Calculated properties

We ran DFT-PBE on LaMnSi (P4/nmm) and found that its volume per atom is 21.0 Å^3/atom.
When BiOF (R3̄m) is calculated with DFT-PBE, the net magnetic moment μ is 0.00 μ_B/atom.
When Na₃CaCoFe₃O₈ (P4̄) is calculated with DFT-r2SCAN, the largest local moment is 3.55 Bohr magnetons, the magnetisation μ0M is 0.11 T and the energy advantage of parallel spin alignment over the best alternative arrangement is -260 meV per magnetic atom.
We ran r2SCAN+rVV10 on RbScTiO₄ (P2₁/m) and found that its calculated direct gap Eg^dir is 4.00 eV.
We ran DFT-HSE06 on HgAs₂O₆ (P3̄1m) and found that its E_f is -1.05 eV per atom.
When KAg₂TaSe₄ (Ama2) is calculated with DFT-HSE06, the calculated direct gap Eg^dir is 2.43 eV.
When BeSiP (R3̄m) is calculated with DFT-r2SCAN, the E_f is -0.18 eV per atom.
We ran DFT-r2SCAN on Sr₂MnAs₂ (Ibam) and found that its net magnetic moment μ is 0.00 μ_B/atom.
We ran DFT-r2SCAN on SrMgF4 (Cmc21) and found that its E_f is -4.02 eV per atom.
When hexagonal CoS is calculated with DFT-r2SCAN, the mass density is 5.78 g/cm^3, the formation energy with respect to competing phases is 139 meV/atom, the cohesion energy is 4.21 eV per atom and the DOS at EF is 0.52 per eV per atom. Experiment gives it a density of 5.45 g/cm³ (sulfur-rich CoS1+x, x = 0.04-0.13) and a cohesive energy of 805 kJ/mol (heats of formation).
When CaNpF₆ (P2₁/m) is calculated with DFT-r2SCAN, the mass density is 6.41 g/cm^3, the formation energy with respect to competing phases is -26 meV/atom and the cohesion energy is 5.58 eV per atom.
When LuMoB4 (P-62m) is calculated with DFT-PBE, the mass density is 8.21 g/cm^3, the cohesion energy is 6.31 eV per atom and the DOS at EF is 0.29 per eV per atom.
When Rb2Au7As4 (C2) is calculated with DFT-r2SCAN, the net magnetic moment μ is 0.00 μ_B/atom.
When Fe2P2O7 (P21/c) is calculated with r2SCAN+U, the E_f is -2.23 eV per atom.
When CuBS₂ (Pna2₁) is calculated with DFT-HSE06, the calculated band gap is 3.31 eV. When CuBS2 (I-42d) is measured, the band gap is 3.61 eV (powder, UV-Vis diffuse reflectance).
We ran r2SCAN+rVV10 on NiCr₂S₄ (C2/m) and found that its mass density is 4.30 g/cm^3.
We ran DFT-PBE on EuIr₂B₂ (Fddd) and found that its largest local moment is 6.64 Bohr magnetons, its magnetisation μ0M is 1.05 T, its Fermi-level spin polarization magnitude is 66 % and its energy advantage of parallel spin alignment over the best alternative arrangement is 7 meV per magnetic atom.
When K₂WTcO₆ (R3̄m) is calculated with DFT-r2SCAN, the E_f is -2.15 eV per atom.
We ran DFT-r2SCAN on Be₃BN₃ (P6₃/m) and found that its calculated band gap is 4.45 eV.
When LiPF₆ (R3̄) is calculated with DFT-HSE06, the calculated band gap is 10.80 eV.
When LiMn₃Fe₃P₄ (P6̄m2) is calculated with DFT-PBE, the largest local moment is 2.04 Bohr magnetons, the magnetisation μ0M is 0.75 T, the Fermi-level spin polarization magnitude is 9 % and the energy advantage of parallel spin alignment over the best alternative arrangement is 4 meV per magnetic atom.
We ran DFT-r2SCAN on EuRuRhP₂ (I4̄m2) and found that its E_f is -1.11 eV per atom.
We ran DFT-r2SCAN on La₅Ni₈Cu₄ (I4̄m2) and found that its net magnetic moment μ is 0.00 μ_B/atom.
When CuMgGa4S8 (P1) is calculated with DFT-PBEsol, the volume per atom is 20.8 Å^3/atom.